Computed values

HSE06 gives orthorhombic MgSiAsP (I212121) ((1,1) superlattice) an average bond length from As to its 4 closest atoms of 2.471 Å.
HSE12s gives tetragonal In2SeS (P4/mmm) ((1,1) superlattice) a mean atomic volume of 23.6 Å³/atom.
PET-MAD-S 1.6 (machine-learned potential) predicts that monoclinic Ca2Sn4Se3S3 (P2/m) ((1,1) superlattice) has a mean atomic volume of 25.9 Å³/atom.
rSCAN predicts that TiWSi2O8 (Imm2) (1 + 1 superlattice) (remark: doubtful: it includes the strain energy of another functional's geometry) has a ΔE_f of -2.68 eV per atom.
PBEsol gives Ag4PtAu (P-3m1) (4 + 4 superlattice) a mean atomic volume of 16.3 Å³/atom.
HSE06 predicts that trigonal Na2SrSe2 (P-3m1) has a ΔE_f of -1.60 eV per atom.
r2SCAN predicts that tetragonal Y2ZnAl (P4/mmm) has a cell length a of 3.559 Å, a unit cell dimension c of 7.264 Å, a ρ of 4.875 g/cm³, a mean NN distance of 3.092 Å and an average bond length from Al to its 8 closest atoms of 3.128 Å.
LDA predicts that HfTiBr6 (P-31m) (remark: doubtful: it includes the strain energy of another functional's geometry) has a ΔE_f of -1.87 eV per atom.
PBEsol predicts that orthorhombic TaNbCo4 (Pmma) ((2,2) superlattice) has a ΔE_f of -0.23 eV per atom.
MACE-MPA-0 (machine-learned potential) predicts that tetragonal BaAg2As2 (I4/mmm) has a mean atomic volume of 24.0 Å³/atom. Experimentally, it has a volume of 23.02 Å³/atom (295 K, diffraction).
r2SCAN gives chalcopyrite ZnSiSb2 a mean atomic volume of 27.5 Å³/atom.
MACE-MPA-0 (machine-learned potential) gives monoclinic AgInSeS (Pm) ((1,1) superlattice) a bulk modulus K of 40 GPa.
optPBE-vdW predicts that trigonal CuAuNiSn2 (P3m1) has an average DOS within approximately ±0.4 eV of the Fermi level of 0.364 states/eV per atom.
r2SCAN+rVV10 gives hexagonal HfNbCS (P-6m2) an average DOS within approximately ±0.4 eV of the Fermi level of 0.325 states/eV per atom.
PBEsol predicts that Sc3B (R-3m) has a ΔE_f of 0.05 eV per atom.
BEEF-vdW predicts that tetragonal Ni2Al3 (I4/mmm) has an average DOS within approximately ±0.4 eV of the Fermi level of 0.292 states/eV per atom.
SG4 predicts that orthorhombic HfV2MoN2 (Imm2) (remark: doubtful: it includes the strain energy of another functional's geometry) has a ΔE_f of -0.83 eV per atom.
TPSS gives monoclinic Al2SeSBrCl (Pm) ((1,1) superlattice) an energy at which optical absorption first reaches 10 per micrometre of 4.653 eV, an optical reflectivity at a wavelength of 589 nm of 13.34 %, an index of refraction at 589 nm of 2.151, an extinction coefficient at 589 nm of 0.000, an index of refraction at 193 nm of 2.151 and an extinction coefficient at 193 nm of 1.556.
HSE06 gives VZnAl2 (I-4m2) an average DOS within approximately ±0.4 eV of the Fermi level of 0.358 states/eV per atom.
vdW-DF-cx gives Ba2Sr2SbBiO (Cm) (2 + 2 superlattice) (remark: doubtful: it includes the strain energy of another functional's geometry) a ΔE_f of -1.72 eV per atom.
WC predicts that cubic TiFeIrGa (F-43m) (remark: doubtful: it includes the strain energy of another functional's geometry) has a ΔE_f of -0.66 eV per atom.
r2SCAN-L gives Zr3Pb (P63/mmc) an average DOS within approximately ±0.4 eV of the Fermi level of 1.009 states/eV per atom.
PBEsol predicts that cubic TaW2 (Fd-3m) has a mean atomic volume of 17.0 Å³/atom.
HSE06 predicts that monoclinic Mg2Zn2S2SeTe (Pm) ((2,2) superlattice) has a ρ of 3.833 g/cm³, a mean NN distance of 2.449 Å, a cell length a of 8.239 Å, a b-axis length of 4.105 Å, a unit cell dimension c of 11.53 Å and a conventional-cell β of 90.08 °.